Simulation summary

crystal  space group  system  functional  remark  magnetic moment per atom [Bohr magnetons per atom]  experiment
intermetallic MnFeCo3Ni3  P4mm, no. 99  -  SCAN  -  1.68  -
MnNi2  C2/m  -  DFT-r2SCAN  -  1.62  -
trimanganese silicide (Mn3Si)  Pm-3n, no. 223  antiferromagnetic order between adjacent (111) planes  DFT (LDA)  -  0.00  -
intermetallic Co2MnPd  P4/nmm, no. 129  -  DFT (LDA)  -  1.22  -
BaRuGeO6  P312, no. 149  -  DFT-PBEsol  -  0.17  -
intermetallic FeNi2Ga  P4/mmm, no. 123  -  PBEsol+SOC  -  0.76  FeNi2Ga (orthorhombic martensite): saturation moment per atom 0.792 μB (5 K)
intermetallic URuAl5  P4/mmm, no. 123  -  DFT-HSE06  not the ground state  0.31  -
copper manganese iodide (Cu2MnI4)  Fmm2, no. 42  -  DFT-PBEsol  -  0.00  -
niobium chromium aluminum germanide (Nb3CrAl2Ge2)  P3m1, no. 156  -  MS0  not the ground state  0.47  -
calcium vanadium oxide (CaV3O6)  R3m, no. 160  -  DFT-r2SCAN  -  0.50  -
tantalum cobalt nickel silicide (Ta2Co3NiSi4)  C222, no. 21  -  DFT-HSE06  doubtful: the cell isn't fully relaxed  0.35  -
MnFe2PtNi2  Pmmm  -  DFT-PBEsol  -  1.68  -
iron tin germanide (Fe6SnGe)  P4/mmm, no. 123  same cell size and shape as Fe6GaGe  GAM  -  1.93  -
iron (Fe)  Fm-3m, no. 225  ε = +1.5% along [111], all other strain components zero  DFT (LDA)  doubtful  0.00  unstrained Fe (Im-3m): saturation moment per atom 2.221 μB (extrapolated to 0 K)
LuNi5  P6/mmm  +1% uniaxial strain along [0001]  DFT-HSE06  doubtful: the run may have ended in a false, metastable or unconverged electronic or spin state  0.37  -
sodium gold cobalt oxide (Na2AuCoO4)  Pm, no. 6  at p = 8 GPa  DFT-PBEsol  -  0.00  -
intermetallic FeIr6Cu  P4/mmm, no. 123  -2.4% [110] uniaxial strain  LAK  -  0.73  -
intermetallic PdCoSn  P4/nmm, no. 129  -  DFT-r2SCAN  doubtful: this method may have relaxed the cell to another structure than the given one  0.65  -
V2Co3Ni  C2  -  DFT-PBEsol  -  0.25  -
intermetallic Ru2Mn  P-3m1, no. 164  -  PBEsol+SOC  not the ground state  0.88  -
Y3FeGa5  P-62m  -  DFT-r2SCAN  -  0.23  -
pyrolusite (manganese dioxide)  -  -  DFT-PBEsol  -  0.00  -
Mn2IrCo2PdGa2  P4mm, no. 99  -  DFT-r2SCAN  -  1.27  -
intermetallic Fe5Al3  Cmmm, no. 65  -0.75% [001] uniaxial strain  DFT (LDA)  -  0.39  -
CoPt6Fe5  Cmmm  at 10 GPa  DFT-PBEsol  -  1.51  -
intermetallic HfTiZr4In4  P4/m, no. 83  -  DFT-PBEsol  -  0.15  -
intermetallic MnNi3Ga2  P-3m1, no. 164  spin spiral, turn angle 120°  DFT (LDA)  -  0.00  -
uranium manganese germanide (UMn2Ge2)  I4/mmm, no. 139  under biaxial strain of +3.6% in the (001) plane, other dimensions fixed  DFT-HSE06  -  2.24  unstrained UMn2Ge2 (I4/mmm): saturation moment per atom 1.23 μB (single crystal, pulsed-field magnetisation along the easy c axis)
Fe13Ga3  Amm2  at 2.5 GPa  DFT-r2SCAN  -  2.09  -
intermetallic MnCo  Pm-3m, no. 221  +3% [001] uniaxial strain  DFT-r2SCAN  -  2.02  -
copper tin oxide (CuSnO2)  C2/m, no. 12  -  r2SCAN+D3(BJ)-ATM  -  0.00  -
erbium copper oxide (ErCuO3)  R-3c, no. 167  -  DFT-r2SCAN  not the ground state  0.60  -